DFT results

formula; space group; method; computed band gap [eV]; measured
Sc2B; Pmmm; r2SCAN; 0.00; -
Al2ZrO5; P-1; HSE06; 5.74; -
Ba2GeSiP4; Pbca; r2SCAN; 1.01; -
ScTiVN₃; Imm2; r2SCAN; 0.12; -
wolframite-type ScNbO4; P2/c; HSE06; 5.13; band gap = 4.8 eV (monoclinic wolframite-type, powder, UV-vis diffuse reflectance)
Na4CaTeI4; I4/mmm; HSE06; 3.34; -
AgBiRuO4; P4/nmm; r²SCAN+rVV10; 0.00; -
CsAgI₂; I4/mcm; HSE06; 3.69; -
AlV₂B₂O₈; P2₁/c; HSE06; 2.19; -
MgV₃Si₂O₈; R-3m; r²SCAN+U; 2.63; -
Li₂Tc₄O₉; C2/c; HSE06; 2.18; -
La₃Sc₂AlO₉; P-1; r2SCAN; 4.67; -